Simulation summary

[DFT-r2SCAN] HfZr2Rh3 (No. 71): unit-cell parameter a = 3.252 Å, length of lattice vector b = 4.372 Å, lattice parameter c = 15.06 Å, theoretical density = 10.39 g cm⁻³, average nearest-neighbor distance = 2.718 Å, average bond length from Rh to its 11 closest atoms = 2.914 Å
[DFT-r2SCAN] CaTiSb2 (No. 166): unit-cell parameter a = 4.098 Å, lattice parameter c = 21.80 Å, theoretical density = 5.210 g cm⁻³, average nearest-neighbor distance = 2.909 Å, average bond length from Ti to its 6 closest atoms = 2.828 Å
[DFT-r2SCAN] Zr2ZnN (No. 63): unit-cell parameter a = 3.285 Å, length of lattice vector b = 17.11 Å, lattice parameter c = 4.441 Å, theoretical density = 6.965 g cm⁻³, average nearest-neighbor distance = 2.331 Å, average bond length from Zr to its 2 closest atoms = 2.251 Å
[DFT-r2SCAN] hexagonal close-packed lutetium: unit-cell parameter a = 3.505 Å, lattice parameter c = 5.451 Å, theoretical density = 10.02 g cm⁻³, average nearest-neighbor distance = 3.394 Å, average bond length from Lu to its 12 closest atoms = 3.450 Å [observed: a = 3.5, c = 5.55 Å (cph), density = 9.85 g/cm³ (hcp, 293 K)]
[r²SCAN+D3(BJ)] ZrSnS2Se2 (No. 8): unit-cell parameter a = 13.69 Å, length of lattice vector b = 3.727 Å, lattice parameter c = 6.557 Å, theoretical density = 4.832 g cm⁻³, average nearest-neighbor distance = 2.583 Å, cell angle beta (conventional cell) = 117.4 °
[DFT-r2SCAN] MoFe3 (No. 63) (remark: doubtful): unit-cell parameter a = 5.916 Å, length of lattice vector b = 8.292 Å, lattice parameter c = 4.117 Å, theoretical density = 8.666 g cm⁻³, average nearest-neighbor distance = 2.508 Å, average bond length from Mo to its 14 closest atoms = 2.720 Å
[DFT-HSE06] full-Heusler Sr2AuBi: unit-cell parameter a = 7.997 Å, theoretical density = 7.548 g cm⁻³, average nearest-neighbor distance = 3.463 Å, average bond length from Au to its 8 closest atoms = 3.463 Å
[DFT-HSE06] cubic inverse perovskite Ca3GeO: unit-cell parameter a = 4.717 Å, theoretical density = 3.305 g cm⁻³, average nearest-neighbor distance = 2.554 Å, average bond length from Ge to its 12 closest atoms = 3.335 Å [observed: a = 4.728 Å (diffraction)]
[DFT-r2SCAN] Ga2RuIr (Fm-3m): unit-cell parameter a = 6.014 Å, theoretical density = 13.22 g cm⁻³, average nearest-neighbor distance = 2.604 Å, average bond length from Ga to its 8 closest atoms = 2.604 Å